{"compound": "Pd1 Se2 Zr6", "system": "(10-10)-cut slab, thickness ≈ 13 Å, indices referred to the ordered cell", "method": "DFT (PBEsol)", "a-axis length [Å]": 3.653, "cell length b [Å]": 7.445, "average nearest-neighbour interatomic distance [Å]": 2.732, "out-of-plane distance between the outermost atoms [Å]": 11.20}
{"compound": "trigonal Al6 Ga1 In1 N8", "space_group": "P3m1, No. 156", "system": "silicon dopant on an aluminum site (Si_Al) (site 5 of 6), 16.7% Si doping", "method": "r2SCAN meta-GGA", "a-axis length [Å]": 3.172, "c-axis lattice parameter [Å]": 20.50, "average distance from the dopant site to its 4 nearest neighbors [Å]": 1.865, "volume change per atom [%]": 0.310}
{"compound": "orthorhombic In3 O4 Ta1", "space_group": "Imm2, No. 44", "method": "r2SCAN meta-GGA", "a-axis length [Å]": 6.344, "cell length b [Å]": 7.749, "c-axis lattice parameter [Å]": 5.971, "density [g/cc]": 6.669, "average nearest-neighbour interatomic distance [Å]": 2.044, "mean nearest-neighbour (NN) distance of tantalum for a coordination number of 4 [Å]": 1.889}
{"compound": "cubic Cu1 Mn2 S4", "space_group": "Fd-3m, No. 227", "method": "DFT (PBEsol)", "a-axis length [Å]": 9.540}
{"compound": "GeGaSbSe", "system": "Au substituting for Ge in a sheet, 1 in 9", "method": "r2SCAN meta-GGA", "a-axis length [Å]": 3.923, "out-of-plane distance between the outermost atoms [Å]": 4.975, "average distance from the dopant site to its 4 nearest neighbors [Å]": 2.644, "relative change in area per atom [%]": -1.874}
{"compound": "BiInSe3", "space_group": "Pnma", "method": "HSE06 hybrid DFT", "a-axis length [Å]": 9.888, "cell length b [Å]": 4.110, "c-axis lattice parameter [Å]": 14.05, "density [g/cc]": 6.524, "average nearest-neighbour interatomic distance [Å]": 2.682, "shortest interatomic distance [Å]": 2.668}
{"compound": "monoclinic Fe1 K1 Se2", "space_group": "C2/c, No. 15", "method": "r2SCAN meta-GGA", "a-axis length [Å]": 7.347, "cell length b [Å]": 11.77, "c-axis lattice parameter [Å]": 5.659}
{"compound": "Y2Al3Si2", "space_group": "C2/m", "system": "Zr substituting for Y, 1 in 8", "method": "r2SCAN meta-GGA", "a-axis length [Å]": 10.09, "cell length b [Å]": 4.017, "c-axis lattice parameter [Å]": 6.583, "average distance from the dopant site to its 11 nearest neighbors [Å]": 2.995, "volume change per atom [%]": -1.703}
{"compound": "tetragonal C2 N2 Ti3 V1", "space_group": "P4/mmm, No. 123", "method": "r2SCAN meta-GGA", "a-axis length [Å]": 4.221, "c-axis lattice parameter [Å]": 4.264}
{"compound": "cubic C4 Hf3 Zr1", "space_group": "Pm-3m, No. 221", "method": "r2SCAN meta-GGA", "a-axis length [Å]": 4.658}
{"compound": "rhombohedral Ir3 Mg2 Ta2", "space_group": "R-3m, No. 166", "system": "platinum dopant on an iridium site (Pt_Ir) (11-fold site), on 1 of 12 sublattice sites", "method": "r2SCAN meta-GGA", "a-axis length [Å]": 4.432, "c-axis lattice parameter [Å]": 21.80, "average distance from the dopant site to its 11 nearest neighbors [Å]": 2.828, "volume change per atom [%]": 0.338}
{"compound": "FeB", "space_group": "Cmcm", "measured": "a = 2.951, b = 7.564, c = 2.953 Å (powder, X-ray diffraction, on the paper's own axes)", "method": "DFT (PBEsol)", "a-axis length [Å]": 2.833, "cell length b [Å]": 7.383, "c-axis lattice parameter [Å]": 2.954}